formula & space group & system & method & E$_{f}$ [eV per atom] & experiment \\
\hline
PtS$_{4}$Yb$_{2}$ & Cmmm & - & r²SCAN & -1.55 & - \\
Th7Co3 & P63mc & - & DFT-LDA & -0.26 & - \\
F$_{5}$MoNV & P4cc & - & r²SCAN+rVV10 & -2.49 & - \\
KFeI4 & P4/nbm & - & r²SCAN & -0.80 & - \\
KTiF$_{4}$ & Amm2, orthorhombic & - & r²SCAN+U & -3.52 & - \\
vacancy-ordered double perovskite rubidium hexachlorotitanate & Fm-3m & - & r²SCAN+rVV10 & -2.19 & formation enthalpy = -1767 kJ/mol \\
Al$_{8}$Mn$_{3}$O$_{18}$ & P-1 & - & r²SCAN+U & -2.90 & - \\
SrCaFe2O6 & R32 & - & r²SCAN & -2.26 & - \\
Bi$_{5}$La$_{3}$O$_{8}$Te$_{4}$ & P4mm & - & r²SCAN+D4 & -1.87 & - \\
HfRu$_{2}$Si & I4/mmm & non-spin-polarized & GGA-PBE & -0.73 & - \\
YZrO2N & P63cm & - & r²SCAN & -3.16 & - \\
Bi$_{2}$OSe$_{2}$ & P2$_{1}$/c & - & r²SCAN+rVV10 & -0.70 & - \\
ordered AgI$_{0.5}$Br$_{0.5}$ & Pmmm & - & r²SCAN+rVV10 & -0.34 & - \\
IrGe & Pnma & - & r²SCAN & -0.34 & formation enthalpy = -66.21 kJ/mol (direct synthesis calorimetry) \\
K2NaAlH6 & Fm-3m & - & GGA-PBE & -0.24 & - \\
LuAlSe3 & Pnma & - & r²SCAN+rVV10 & -1.53 & - \\